Cu2La2O5 [Pbam, orthorhombic] ((100)-plane biaxial strain: -1.6%) was studied in DFT (PBEsol), where its atomic volume equals 11.9 Å^3/atom. When unstrained Cu2La2O5 (Pbam) is measured, the volume is 12.44 Å³/atom (10 K, diffraction). AuMgSb [F-43m, cubic] ((001)-plane biaxial strain: -2%) was studied in r2SCAN meta-GGA, where its lowest Γ-point phonon frequency excluding acoustic modes (imaginary reported as negative) equals 123.2 cm⁻¹. Within GFN1-xTB (tight binding), Ga6NP5 [P3m1, trigonal] ((0001)-plane biaxial strain: +1%) is found to have a strain energy of 1.993 meV per atom and an average in-plane stress (tensile positive) of 1.497 GPa. KYIn2Cl6 [R3] (R3 order with 70% unlike pairs) was studied in r2SCAN meta-GGA, where its heat of formation equals -1.88 eV/atom. Within r2SCAN meta-GGA, Al4Pt2V [R-3m, rhombohedral] (remark: not the ground state) is found to have a density of states within about 0.4 eV of the Fermi energy of 0.393 states/eV per atom, a Voigt–Reuss–Hill shear modulus of 85.97 GPa, a VRH Young's modulus of 218.6 GPa, an elastic constant C11 of 293.2 GPa, an elastic constant C12 of 109.5 GPa and an elastic constant C13 of 83.09 GPa. HfSi2O6 [C222, orthorhombic] (P = 20 GPa) was studied in HSE06@PBE, where its theoretical electronic band gap equals 3.85 eV. ZrS2 [Fd-3m, cubic] was studied in HSE06 hybrid DFT (remark: doubtful: it includes the strain energy of another functional's geometry), where its heat of formation equals -1.72 eV/atom. As measured, ZrS2 (trigonal, P-3m1) has a formation enthalpy of -569 kJ/mol. Within DFT (PBEsol), Co2In [C2/m] is found to have a mean Co-site bond distance (CN = 12) of 2.639 Å.